formula & symmetry & case & functional & remark & volume per atom [Å³ per atom] & expt. \\
\hline
ilmenite-type CaPbO3 & R-3 & - & LDA & - & 14.1 & - \\
Cu3AlS4 & I-42m & - & r2SCAN & - & 17.9 & - \\
Sc4P3N & Pm-3m & - & HISS & - & 16.9 & - \\
rock-salt indium monoselenide & Fm-3m & +2% uniaxial strain along [001] & HSE06 & - & 25.2 & - \\
LaAgO3 & Ama2 & - & HSE06 & - & 14.9 & - \\
SiSSe & Ima2 & - & rVV10 & doubtful: it relaxed to a cell whose proportions differ from the given one's by over 8% & 26.5 & - \\
Mg2SnGeSe6 & R3 & - & HSE06 & - & 23.4 & - \\
SrPbCu2O2Se2 & P3m1 & - & r²SCAN+rVV10 & - & 19.4 & - \\
BaSrPtI & P21/m & - & HSE12 & - & 35.8 & - \\
GeAs2S2Te2 & R3m & - & vdW-DF3-opt1 & - & 23.7 & - \\
Pt3Co & Pm-3m & - & PET-OMat-S (machine-learned potential) & - & 14.6 & volume 14.06 Å³/atom (diffraction) \\
WMo3S8 & P-6m2 & - & HSE06+D3(BJ) & - & 16.7 & - \\
wolframite-type magnesium molybdate & P2/c & - & WC & - & 11.0 & MgMoO4 (C2/m): volume 13.23 Å³/atom (293 K, diffraction) \\
NaClF6 & R-3 & - & PBEsol & doubtful & 13.5 & - \\
Ba2TaNO3 & Cmcm & - & HSE06 & - & 16.2 & - \\
InGaAl2N4 & C2/m & at 2.5 GPa & PBEsol & - & 9.6 & - \\
Ca2TiSnO6 & Fm-3m & - & MACE-MPA-0 (machine-learned potential) & - & 12.6 & - \\
Hg3ZnS4 & R3m & - & PBEsol+D3(BJ) & - & 23.6 & - \\
RbAg3Te2 & P-3m1 & - & HSE06 & - & 38.4 & RbAg3Te2 (C2/m): volume 28.47 Å³/atom (diffraction) \\
Te4As3PI4 & P3m1 & - & rVV10 & - & 32.4 & - \\
CsRb2MgBr5 & Immm & -0.75% biaxial strain in the (100) plane & mBEEF & - & 37.8 & - \\
Pt7Mg & Fm-3m & - & optB86b-vdW & - & 15.3 & - \\
Mn3Co4Si & I4/mmm & - & HSE06 & doubtful & 12.6 & - \\
ordered Ga0.5Al0.5O & R-3m & +1.2% uniaxial strain along [1-100] & HSE06 & - & 10.4 & - \\
Ga2AlPSb2 & P3m1 & -1% biaxial strain in the (10-10) plane & PBEsol & - & 25.5 & - \\
Pd5AgS & P4/mmm & - & r²SCAN+rVV10 & - & 15.3 & - \\
HfInSe & P4/nmm & - & HSE06 & - & 21.3 & - \\
KNaGa2Si2 & P4mm & - & r2SCAN & - & 23.4 & - \\
Te2Se & R3m & +2.4% biaxial strain in the (0001) plane & rev-vdW-DF2 & - & 31.4 & - \\
SrCaCl2Br2 & P-1 & - & PBEsol & - & 29.5 & - \\
Ba2InBiO6 & R-3 & - & r2SCAN & - & 15.2 & - \\
ordered AlP0.4Sb0.6 & C2 & - & r2SCAN & - & 25.5 & - \\